First-principles data

Formula; Symmetry; Theory; Result; experiment
Ba3SrNb2O9; P-3m1; MACE-MPA-0+D3(BJ) (machine-learned potential); cell volume per atom 16 Å3/atom; Ba3SrNb2O9 (P63/mmc): volume 16.33 Å³/atom (diffraction)
Ta2Nb3Mo; P-3m1; LDA; mean density of states in a window of roughly ±0.4 eV centred on E_F 1.064 states/eV per atom; -